First-principles data

| crystal | symmetry | case | method | remark | result | experiment |
|---|---|---|---|---|---|---|
| InZr2N | #194 | -1.6% biaxial strain in the (0001) plane | DFT (r2SCAN) | - | volume 17.1 Å³ per atom | - |
| SnZnCa | #194 | - | WC | - | density of states within about 0.2 eV of the Fermi level 0.223 states/eV per atom | - |
| ZrCdAl2 | P4/mmm | - | hybrid DFT (HSE06) | - | bulk modulus 102 GPa | - |
| FePSe | #14 | -0.75% uniaxial strain along [001] | hybrid DFT (HSE06) | - | mean electron mass 2.45 electron masses | - |
| TiY3Ca2O8 | #8 | - | DFT (PBEsol) | - | density of states within about 0.4 eV of the Fermi level 0.161 states/eV per atom | - |
| CClN | #160 | - | rVV10 | without LO-TO splitting | top optical phonon 2173 cm⁻¹ | CClN (Pmmn): highest zone-centre phonon 2210 cm⁻¹ (polycrystal, 78 K, Raman) |
| L12 Co3Pt | - | - | DFT (PBEsol) | - | density 13.18 g/cm³; mean distance to the nearest neighbour 2.549 Å; lattice constant a 3.605 Å; mean distance from the Co site to its 12 nearest neighbours 2.549 Å | a = 3.664 Å |
| Sb3AuO6 | P2/m | - | hybrid DFT (HSE06) | - | calculated smallest direct gap 1.780 eV | - |
| LaCuOS | P4/nmm | - | DFT (r2SCAN) | - | hole mass (harmonic mean over directions) 0.879 m_e | - |
| NbCsRb2O4 | #82 | - | DFT (PBEsol) | - | energy relative to the I-42m order 14.04 meV/atom | - |
| fergusonite LaNbO4 | C2/c | - | DFT (PBEsol) | doubtful: the cell's symmetry or starting geometry may have kept it from a lower structure | volume 13.8 Å³ per atom | volume 13.85 Å³/atom (diffraction) |
| Zr2Si | #139 | - | WC | doubtful: it includes the strain energy of another functional's geometry | energy relative to the I4/mcm structure 81.71 meV/atom | - |